Calculated properties

Compound & Space group & System & Theory & Remark & Result & measured \\
\hline
PbZnSeTe & - & atomically thin sheet, two monolayers stacked with a 180° twist, selenium over hollow sites & r²SCAN+D3(BJ) & doubtful & VBM depth below vacuum 5.58 eV & - \\
body-centered cubic W & - & - & LDA & - & isotropic Poisson ratio (VRH) 0.295; longitudinal acoustic velocity (polycrystalline average) 5.262 km s⁻¹; S-wave velocity of the polycrystalline material 2.838 km s⁻¹; Θ$_{D}$ (elastic) 379.6 K & Poisson's ratio 0.283 (298 K), longitudinal speed of sound 5320 m/s (bcc), transverse speed of sound 2.89 km/s (polycrystal, 295 K), Debye temperature 310 K (approximate value) \\
tetragonal TiCo$_{2}$Rh & P4/mmm, no. 123 & - & MACE-MPA-0 (machine-learned potential) & - & ΔH$_{f}$ -0.37 eV atom⁻¹ & - \\
lithium niobate-type MgTiO$_{3}$ & - & - & SevenNet-l3i5 (machine-learned potential) & - & ΔH$_{f}$ -2.94 eV atom⁻¹ & MgTiO3 (R-3): formation enthalpy -1571.8 kJ/mol (298 K) \\